First-principles data

Crystal  Space group  System  Functional  Mean atomic volume [Å³/atom]  expt.
Mg$_{4}$SnSiO$_{8}$  P3m1, no. 156  +0.5% uniaxial strain along [0001]  revTPSS  11.4  -
Ge5Si3  P3m1  at 1 GPa  Tersoff (force field)  21.4  -
ZnS  P3m1  -2.4% uniaxial strain along [0001]  Stillinger-Weber (force field)  19.7  unstrained ZnS (10-layer polytype, P63mc): volume 19.76 Å³/atom (diffraction)
Zr$_{2}$SiN$_{4}$  Pm, no. 6  -  PBEsol  14.5  -